Within SG4, Zn2Au2PtPd3 [I4mm, tetragonal] (remark: doubtful: it includes the strain energy of another functional's geometry) is found to have an energy of mixing from Pd2AuZn and Pt2AuZn in the P4/mmm structure of -1.981 meV/atom.
Cd substituting for Y in SrYCuS3 [Cmcm] (1 in 6) was studied in vdW-DF3-opt1 (remark: doubtful: it includes the strain energy of another functional's geometry), where its substitution energy equals 5.38 eV.
The Va_Pt⁰ defect in PdPtTe2Se2 [Pc, monoclinic] (vs. pure elements, 24 atoms/cell) was studied in optPBE-vdW (remark: doubtful: it includes the strain energy of another functional's geometry), where its defect formation energy equals 0.59 eV.
Within vdW-DF-cx, the (110) Ru4NbY3 surface [P4/mmm, tetragonal] (11.6 Å thick) (remark: doubtful: it includes the strain energy of another functional's geometry) is found to have a surface energy of 2.04 J/m2.
Within MVS, AlCuPt2 [P4/mmm, tetragonal] is found to have a density of states within about 0.4 eV of the Fermi level of 0.203 states/eV per atom.
the (100) CuNiZrSi2 surface [I-4m2, tetragonal] (5.6 Å thick) was studied in hybrid DFT (HSE06) (remark: doubtful: it includes the strain energy of another functional's geometry), where its surface energy equals 2.34 J/m2.
the (100) ZnMgO2 surface [Pmma, orthorhombic] (10.6 Å thick) was studied in vdW-DF2 (remark: doubtful: it includes the strain energy of another functional's geometry), where its surface energy equals 0.64 J/m2.
A (100) thin film of Cu8Pd (roughly 12 Å in thickness, a {110} face of the cubic parent, outermost copper substituted with gold) was studied in DFT (PBEsol), where its work function equals 5.06 eV.
Within hybrid DFT (HSE06), a freestanding sheet of Mo2SeTe3 [Cm, monoclinic] (layer count 3) is found to have a calculated band gap of 1.02 eV.
Within DFT (LDA), Ta3S4 [P63/m, hexagonal] (remark: doubtful: it includes the strain energy of another functional's geometry) is found to have an energy of formation of -1.19 eV/atom.
Within PET-OMat-S (machine-learned potential), Zn substituting for Cu in V3Cu2 [I4/mmm] (1 in 10) is found to have a substitution energy of -0.13 eV.
Within r2SCAN-L, a neutral Mo-on-Ta antisite (site 2 of 2) in ZrTa2MoS8 [Pmm2] (24-atom cell) is found to have a density of states within about 0.4 eV of the Fermi level of 0.404 states/eV per atom, a net spin moment of the cell of 0.058 μB and a largest spin moment on one atom of 0.013 μB.
Experimentally, ScNa3F6 (P21/c) has a volume of 13.20 Å³/atom (diffraction). ScNa3F6 [P21/c, monoclinic] was studied in r2SCAN+D3(BJ), where its volume equals 12.7 Å³/atom.
Within GW (G0W0 from r2SCAN), CdTlF2Cl [P4mm, tetragonal] is found to have a calculated widest gap near the Fermi level of 4.837 eV and a calculated gap between filled and empty levels of 4.837 eV.
Within DFT (r2SCAN), P substituting for N (site 6 of 6) in HfZr4NbN6 [P3m1] (1 in 18) is found to have a lattice constant a of 3.247 Å, a lattice constant c of 15.92 Å, a mean distance from the doped site to its 6 nearest neighbours of 2.483 Å and a change in volume per atom of 3.144 %.
The I_S defect in famatinite Cu3SbS4 (1 out of 16) was studied in hybrid DFT (HSE06), where its density of states within about 0.4 eV of the Fermi level equals 0.084 states/eV per atom.